1. CrSbO$_4$ (space group I4$_1$md, tetragonal): r2SCAN+U phonon mean free path at 50% cumulative lattice thermal conductivity at room temperature (BTE, r2SCAN+U) 132.1 nm, relative weight of four-phonon processes in the scattering of heat-conducting phonons at room temperature (r2SCAN+U Boltzmann transport) 2.4 %
2. D023 Al$_3$Hf (space group I4/mmm, tetragonal): DFT-r2SCAN G-modulus 91 GPa, tensile modulus 216 GPa
3. BeAl2Te4 (space group I-4), temperature: 300: Boltzmann equation in PET-MAD, on a structure that the potential relaxed and DFT didn't off-diagonal share of the lattice thermal conductivity at room temperature in an MLIP-based BTE calculation 0.40 %, relative weight of the four-phonon channel in the scattering of phonons that carry heat, from MLIP-based Boltzmann transport at room temperature 7.1 %, Λ at κ$_{cum}$/κ$_L$ = 0.5 (MLP-based phonon BTE, 300 K) 101.0 nm, lattice thermal conductivity κ$_a$ at room temperature (Boltzmann transport, ML potential) 10.30 W/m·K, b-axis lattice thermal conductivity at room temperature (machine-learned interatomic potential, phonon BTE) 10.30 W/m·K, phonon thermal conductivity along the c axis at room temperature from the BTE with an ML potential 10.55 W/m·K
4. GaNi$_2$Dy (space group Pnma, orthorhombic): r2SCAN, from the Fermi surface average plasma frequency 2.95 eV
5. Mo$_2$Mg$_4$O$_9$ (space group C2/c, monoclinic): DFT-HSE06 high-frequency dielectric constant 4.04, frequency of the lowest Γ-point optical mode 84 cm⁻¹, highest zone-centre vibrational frequency including the LO shift 863 cm⁻¹
6. BiAlB$_2$O$_6$ (space group C2, monoclinic): HSEsol calculated min. direct gap 5.99 eV, D$_{calc}$ 4.28 g/cc, ΔE vs. competing phases 52 meV/atom
7. Ge$_2$TeS$_2$ (10$\bar{1}$) (space group Cc, monoclinic): r2SCAN+rVV10 (remark: may be polar) surface energy σ 0.17 J/m2
8. CaUO4 (space group R-3m): DFT-HSE06 calculated min. direct gap 4.22 eV, calculated energy gap including spin-orbit interaction 3.70 eV, D$_{calc}$ 7.52 g/cc, ΔE vs. competing phases -69 meV/atom; vs lab value: density = 7.45 g/cm³
9. Sr5Cr5O14 (space group Cm): r2SCAN+U volume per atom 12.6 Å3/atom
10. YSF (space group P63/mmc): the Bethe-Salpeter equation for an X-ray absorption spectrum (on r2SCAN's bands) X-ray absorption cross section at the first maximum of the sulfur K edge from the Bethe–Salpeter equation 0.23 Mb
11. K2ZnSnTe4 (space group I-42m): Boltzmann equation in r2SCAN+rVV10 fractional contribution of intermode tunnelling to κ$_{ph}$ at room temperature from the phonon Boltzmann equation in r2SCAN 4.40 %, κ$_{ph}$ anisotropy ratio (max/min, 300 K, r2SCAN-BTE) 2.51, minimum principal component of κ$_{ph}$(300 K) from the BTE at the r²SCAN level 1.02 W/m·K, r2SCAN BTE mode-averaged phonon linewidth normalized by frequency at room temperature 2.25 %, mean κ$_{lat}$ at room temperature obtained by solving the phonon Boltzmann equation with r2SCAN force constants 1.54 W/m·K
12. Na6CaBr8 (space group Fm-3m), (100) surface: DFT-r2SCAN surface energy σ 0.18 J/m2
13. Zr$_5$N$_2$ (510) (space group C2/c, monoclinic): DFT-r2SCAN vacuum work function 3.85 eV
14. Sc5AsTe5 (space group C2/m), (101) surface: r2SCAN+rVV10 vacuum work function 3.87 eV
15. CaAl2O4 (space group P21/m): DFT-r2SCAN LTC in the direction of easiest heat flow at 600 K from the phonon Boltzmann equation at the r2SCAN level 10.79 W/m·K
16. tetragonal GeO$_2$: DFT-r2SCAN static ε$_r$ 13.0; vs lab value: static permittivity = 14.5 (single crystal, in the basal plane, infrared reflectance)